DFT results

[HISS] Cu4KS3 (P4/mmm, #123): calculated E_g = 0.00 eV; vs experimental value: band gap = 0 eV (metallic, no gap)
[PET-OMat-S (machine-learned potential)] Zn2RuZr3 (P4/mmm, #123): heat of formation = -0.39 eV atom⁻¹
[hybrid DFT (HSE06)] AlZn2CaSi (Imm2, #44): Debye temperature from elastic constants = 445.1 K
[PET-OMat-S (machine-learned potential)] CuSc4C2S (P-6m2): arithmetic mean of the Voigt and Reuss shear moduli = 48.83 GPa, E_VRH = 125.4 GPa, elastic constant C11 = 192.4 GPa, elastic constant C12 = 62.61 GPa, elastic constant C13 = 57.84 GPa, elastic constant C33 = 141.4 GPa
[r2SCAN+D3(BJ)] InS (C2/m): unit-cell parameter a = 6.717 Å, cell length b = 3.878 Å, unit-cell edge length c = 8.443 Å, ρ_calc = 4.601 g/cc, mean nearest-neighbour (NN) spacing = 2.522 Å, mean separation ⟨d⟩ between sulfur and its 3 closest neighbors = 2.522 Å; vs experimental value: InS (Pnnm): density = 5.18 g/cm³
[PET-OMAD-S (machine-learned potential)] HfMgO3 (R3c, #161): elastic constant C44 = 98.72 GPa, Poisson's ratio (Hill) = 0.265, longitudinal wave speed c_L in a polycrystal = 6.205 km/s, S-wave velocity of the polycrystalline material = 3.510 km/s, Debye temperature from elastic constants = 518.4 K
[DFT (r2SCAN)] ZnCo4 (I4/m, #87), at 16 GPa: near-Fermi-level density of states (DOS, window half-width ≈ 0.2 eV) = 0.688 states/eV per atom, spin polarization around the Fermi energy = -60.90 %, largest local magnetic moment (spin contribution) = 1.787 μ_B
[DFT (r2SCAN)] Ru3WTa (Cmcm, #63): minimum optical phonon frequency ω_min at the Γ point (imaginary modes negative) = -62.86 cm⁻¹
[HSE06+D3(BJ)] PCl3 (P-1, #2) (remark: without LO-TO splitting): highest optical phonon frequency at Γ = 519 cm⁻¹
[PET-OMAD-S (machine-learned potential)] ZnCdCaS3 (Cm, #8): average volume per atom = 24.3 Å^3/atom
[DFT (r2SCAN)] Ta2AlC MAX phase (P63/mmc), -1.2% biaxial strain in the (10-10) plane: minimum optical phonon frequency ω_min at the Γ point (imaginary modes negative) = 68.17 cm⁻¹
[r2SCAN+D3(BJ)+SOC] HgNb2Cl6 (C2/m, #12): average volume per atom = 23.7 Å^3/atom
[r2SCAN+SOC] Ga3P2Sb (P-4m2, #115): average volume per atom = 22.9 Å^3/atom
[hybrid DFT (HSE06)] V2WC3 (Amm2, #38) (remark: doubtful: it includes the strain energy of another functional's geometry): heat of formation = -0.16 eV atom⁻¹
[DFT (PBEsol)] PdFe (I41/amd, #141), +1% biaxial strain in the (001) plane: minimum optical phonon frequency ω_min at the Γ point (imaginary modes negative) = 166.9 cm⁻¹
[DFT (r2SCAN)] Ti5Nb (P6/mmm): heat of formation = 0.04 eV atom⁻¹
[DFT (r2SCAN)] CuCa (Cmcm, #63), on the lattice of SrCu: near-Fermi-level density of states (DOS, window half-width ≈ 0.2 eV) = 0.544 states/eV per atom, average electron speed at the Fermi level = 5.650 10⁵ m/s, free-carrier plasma energy averaged over all directions = 4.769 eV, ρ × λ (directional average) = 15.40 10⁻¹⁶ Ω m²
[DFT (LDA)] MoTiS2Se2 (P-6m2, #187) (remark: without LO-TO splitting): highest optical phonon frequency at Γ = 397 cm⁻¹
[DFT (PBEsol)] ZrMoSi2 (P21/m): heat of formation = -0.62 eV atom⁻¹
[DFT (r2SCAN)] CsIO3 (Pmn21): calculated E_g = 3.44 eV; vs experimental value: CsIO3 (R3m): band gap = 4.2 eV (powder)
[rVV10] ordered W0.25Mo0.75S2 (P-6m2, #187): average volume per atom = 18.6 Å^3/atom
[DFT (PBEsol)] MgGa2HfO6 (R3): bulk modulus = 180 GPa
[SevenNet-0 (machine-learned potential)] Mo3V3Ge2Si (P-62m, #189): arithmetic mean of the Voigt and Reuss shear moduli = 35.86 GPa, E_VRH = 101.3 GPa, elastic constant C11 = 269.3 GPa, elastic constant C12 = 214.0 GPa, elastic constant C13 = 168.8 GPa, elastic constant C33 = 189.5 GPa
[MS-B86bl] PdSiSO2 (Pmma, #51), at 4 GPa: near-Fermi-level density of states (DOS, window half-width ≈ 0.2 eV) = 0.037 states/eV per atom
[DFT (r2SCAN)] Li2H4O2BrI (Pmm2), -0.5% uniaxial strain along [001]: minimum optical phonon frequency ω_min at the Γ point (imaginary modes negative) = 34.28 cm⁻¹, mean electronic dielectric constant ε_∞ = 2.984, n_avg (long-wavelength limit, mean over directions) = 1.727
[hybrid DFT (HSE06)] ScNbCo4 (F-43m), +1% biaxial strain in the (110) plane: near-Fermi-level density of states (DOS, window half-width ≈ 0.2 eV) = 0.656 states/eV per atom, strain energy = 2.293 meV/atom, mean biaxial stress (tension positive) = 2.974 GPa
[DFT (PBEsol)] ordered Cd0.8Mg0.2Te (I-4m2, #119): average volume per atom = 34.0 Å^3/atom
[r2SCAN+D3(BJ)-ATM] AgAlCl3Br (P1), on the lattice of AgGaCl3Br: mean electronic dielectric constant ε_∞ = 2.719, n_avg (long-wavelength limit, mean over directions) = 1.649
[hybrid DFT (HSE06)] Ti6InGa (P-6m2): minimum optical phonon frequency ω_min at the Γ point (imaginary modes negative) = 115.0 cm⁻¹
[HSE06+D3(BJ)] LiSO3F (C2/m, #12), +1.5% biaxial strain in the (001) plane, other dimensions held: minimum optical phonon frequency ω_min at the Γ point (imaginary modes negative) = 15.56 cm⁻¹
[DFT (PBEsol)] Sn2Sc6C (Fm-3m, #225): heat of formation = -0.68 eV atom⁻¹
[rVV10] TiSTe (P3m1) (remark: without LO-TO splitting): highest optical phonon frequency at Γ = 333 cm⁻¹